{"compound": "FeNaF3", "space_group": "No. 63", "system": "ε_biax = +1% in the (010) plane", "method": "PBE", "cell parameter a [Å]": 3.178, "b lattice parameter [Å]": 10.33, "c lattice constant [Å]": 7.550, "density [g/cm³]": 3.638, "average nearest-neighbor distance [Å]": 2.146, "shortest bond length from Na to its first coordination sphere [Å]": 2.334, "measured": "FeNaF3 (Cmcm): a = 3.138, b = 10.209, c = 7.459 Å (300 K, diffraction, on the paper's own axes)"}
{"compound": "Ni3Co5SiGe3", "space_group": "No. 156", "method": "PBEsol", "cell parameter a [Å]": 3.928, "c lattice constant [Å]": 9.919, "density [g/cm³]": 8.979, "average nearest-neighbor distance [Å]": 2.330, "shortest bond length from Si to its first coordination sphere [Å]": 2.274, "maximum first-shell bond length around silicon [Å]": 2.600}
{"compound": "FeMnCr4B4", "space_group": "No. 83", "system": "+1.5% strain applied along the [001] axis", "method": "PBEsol", "average volume per atom [Å³ per atom]": 8.6}
{"compound": "PbGe2SnTe5", "space_group": "No. 156", "system": "P3m1 ordered phase, 40% dissimilar pairs", "method": "PBE", "density of states within about 0.4 eV of the Fermi energy [states/eV per atom]": 0.510}